DFT results

Task: estimate the PBE result for HfMoO5 (Pmn21) (+2.4% uniaxial strain along [010]).
Answer: calculated band gap 0.70 eV

When unstrained VLaO4 (monoclinic monazite, P21/c) is measured, the band gap is 3.5 eV (powder).
Task: estimate the r2SCAN result for tetragonal VLaO$_4$ ((100) biaxial strain, ε$_∥$ = +3%, ε$_⊥$ = 0).
Answer: calculated band gap 3.30 eV